RuAl (ruthenium monoaluminide) (#198) by DFT-PBEsol → νH 0.319, speed of sound (longitudinal, polycrystalline) 6.398 km s⁻¹, transverse wave speed cT in a polycrystalline solid 3.297 km s⁻¹, Debye temperature ΘD from the average sound velocity 459.1 K; vs expt.: RuAl (Pm-3m): Poisson's ratio = 0.28 (polycrystal, experimental column of Table 8)